Task: estimate the r2SCAN+rVV10 result for Pt<sub>3</sub>TlAs (P4/nmm).
Answer: mean atomic volume 18.3 Å3/atom

Task: estimate the r2SCAN meta-GGA result for Hf<sub>5</sub>N<sub>4</sub> (C2/m).
Answer: mean atomic volume 12.8 Å3/atom

Task: estimate the r2SCAN meta-GGA result for Cu<sub>6</sub>ZnIn (Pmm2).
Answer: mean atomic volume 12.9 Å3/atom

Q: What does r2SCAN+rVV10 give for Li<sub>5</sub>SbO<sub>5</sub> (C2/m)?
A: The mean atomic volume is 9.6 Å3/atom.
Measurements on it find a volume of 9.64 Å³/atom (diffraction).